First-principles data

GGA-PBE run on L10 VIr [P4/mmm] finished: volume = 14 Å³/atom [lab value: volume 14.00 Å³/atom (diffraction)]
rVV10 run on orthorhombic Sn2AsBr [Amm2, #38], under an applied pressure of 0.5 GPa finished: lattice constant a = 4.307 Å, lattice constant b = 4.376 Å, lattice constant c = 12.19 Å, density = 5.668 g/cm³, mean distance to the nearest neighbour = 2.870 Å, shortest distance from Sn to its first shell of neighbours = 2.655 Å
r2SCAN+D3(BJ)-ATM run on monoclinic Cd2As3I [C2/c, #15] finished: calculated smallest direct gap = 1.526 eV
GGA-PBEsol run on orthorhombic AuAg9In2 [Cmmm, #65] finished: density of states within about 0.4 eV of the Fermi level = 0.295 states/eV per atom
r²SCAN run on trigonal ordered Sn0.5Si1.5Ge3Pb [P31m, #157], (0001) in-plane biaxial strain of -2.4% finished: lattice constant a = 7.018 Å, lattice constant c = 6.963 Å, density = 5.887 g/cm³, mean distance to the nearest neighbour = 2.489 Å, shortest distance from Pb to its first shell of neighbours = 2.616 Å, longest distance from Pb to its first shell of neighbours = 2.667 Å
GGA-PBE run on monoclinic Ge3Sc2Se3Te3 [C2/m, #12] finished: mean distance from the Sc site to its 6 nearest neighbours = 2.868 Å
SevenNet-0+D3(BJ) (machine-learned potential) run on HfSnPtSe6 [P3m1] finished: elastic constant C44 = 6.58 GPa, Poisson's ratio (Hill average) = 0.326
GGA-PBEsol run on CuPt-ordered InSb0.5As0.5, (0001) in-plane biaxial strain of +1.2% finished: energy relative to the unstrained cell = 2.635 meV/atom, mean in-plane stress, positive in tension = 1.112 GPa
MACE-MPA-0 (machine-learned potential) run on monoclinic CSi2O6 [C2, #5] finished: shear modulus (Hill average) = 68.37 GPa, Young's modulus (Hill average) = 163.5 GPa, Poisson's ratio (Hill average) = 0.196, longitudinal speed of sound in a polycrystal = 8.000 km/s, transverse speed of sound in a polycrystal = 4.920 km/s, elastic Debye temperature = 733.0 K
SevenNet-0 (machine-learned potential) run on rhombohedral NiZnTi2O6 [R3, #146] finished: shear modulus (Hill average) = 52.59 GPa, Young's modulus (Hill average) = 141.9 GPa, elastic constant C11 = 263.8 GPa, elastic constant C12 = 139.9 GPa, elastic constant C13 = 101.8 GPa, elastic constant C33 = 212.9 GPa
PBE+U run on AgNiCrO4 [P21/m] finished: volume = 12 Å³/atom
GGA-PBE run on theta-Al2O3, uniaxial strain ∥ [001]: +1% finished: hole mass (harmonic mean over directions) = 3.889 m_e, energy relative to the unstrained cell = 0.780 meV/atom, uniaxial stress, positive in tension = 2.577 GPa
GGA-PBEsol run on tetragonal CaNb2O6 [P42/mnm, #136], (001) in-plane biaxial strain of -3.6% finished: hole mass (harmonic mean over directions) = 2.192 m_e, energy relative to the unstrained cell = 33.80 meV/atom, mean in-plane stress, positive in tension = -12.03 GPa
MACE-MPA-0 (machine-learned potential) run on C49-TiSi2, uniaxial strain ∥ [010]: -1% finished: volume = 14 Å³/atom [lab value: unstrained TiSi2 (Fddd): volume 14.14 Å³/atom (diffraction)]
PET-OMat-S (machine-learned potential) run on monoclinic Ta3Ti2C5 [C2/m, #12] (remark: without LO-TO splitting) finished: highest zone-center phonon = 662 cm-1
GGA-PBEsol run on orthorhombic ordered In0.75Ga0.25Sb0.5P0.5 [Cmm2, #35], under an applied pressure of 3 GPa finished: volume = 27 Å³/atom
GLLB-SC run on trigonal ordered Mg0.5Zn0.5O [P3m1, #156], (11-20) in-plane biaxial strain of +1% finished: calculated band gap = 3.9 eV [lab value: Mg0.5Zn0.5O (alloy, P63mc): band gap 4.5 eV (film)]
GGA-PBE run on orthorhombic TiSi [Cmmm, #65] finished: density of states within about 0.2 eV of the Fermi level = 0.539 states/eV per atom, mean Fermi velocity = 4.429 10⁵ m/s
PBEsol+U run on orthorhombic ZnSnCSe [I212121, #24], uniaxial strain ∥ [010]: -0.75% finished: volume = 19 Å³/atom
PET-OMat-S (machine-learned potential) run on 4H-Cu finished: volume = 12 Å³/atom [lab value: Cu (Fm-3m): volume 11.49 Å³/atom (180 K, diffraction)]
GGA-PBE run on tetragonal Al2Ir [I4/mcm, #140], lattice parameters set to Al2Cu values finished: density of states within about 0.4 eV of the Fermi level = 0.646 states/eV per atom, spin polarisation near the Fermi level = -2.84 %, largest spin moment on one atom = 0.218 μB, Drude plasma energy (mean over directions) = 6.268 eV, Drude plasma energy (in the basal plane) = 6.730 eV, Drude plasma energy (along c) = 5.222 eV
GFN1-xTB (tight binding) run on tetragonal ordered Al0.5Ga0.5P [P-4m2, #115], under uniaxial strain of -2.25% in the [110] direction, other dimensions fixed finished: lowest optical phonon at the zone centre (negative if imaginary) = 102.0 cm⁻¹
PET-OMat-S+D3(BJ) (machine-learned potential) run on monoclinic ordered ZnSe0.5Te0.5 [Pm, #6], (001) in-plane biaxial strain of -2.25% finished: volume = 25 Å³/atom
GGA-PBE run on orthorhombic MgZnGeO4 [I212121, #24] finished: volume = 13 Å³/atom
GGA-PBEsol run on hexagonal TiSiC2 [P63mc, #186] finished: volume = 12 Å³/atom
LDA run on rhombohedral In2Te3 [R-3m, #166] finished: density of states within about 0.2 eV of the Fermi level = 0.307 states/eV per atom
r²SCAN run on trigonal In2AlP2As [P3m1, #156] finished: formation energy = -0.5 eV/atom
AM05 run on monoclinic BaGa2As2 [P21/c, #14], biaxially strained by +2.4% in the (001) plane, cell otherwise fixed finished: calculated band gap = 1.1 eV
GFN1-xTB (tight binding) run on monoclinic ordered Sn0.5Ge0.5Si2N4 [Pm, #6], (001) in-plane biaxial strain of -1.5% (remark: doubtful) finished: hole mass (harmonic mean over directions) = 2.081 m_e
MACE-MPA-0 (machine-learned potential) run on orthorhombic VMnB4 [Pmmm, #47], (100) in-plane biaxial strain of -2.4% finished: energy relative to the unstrained cell = 15.76 meV/atom, mean in-plane stress, positive in tension = -14.68 GPa
GGA-PBEsol run on rock-salt CdSe finished: volume = 22 Å³/atom [lab value: CdSe (P63mc): volume 28.05 Å³/atom (diffraction)]
GGA-PBEsol run on tetragonal ordered GaP0.5Sb0.5 [P-4m2, #115] finished: shear modulus (Hill average) = 38.82 GPa, Young's modulus (Hill average) = 97.02 GPa, elastic constant C11 = 121.3 GPa, elastic constant C12 = 18.72 GPa, elastic constant C13 = 47.87 GPa, elastic constant C33 = 111.7 GPa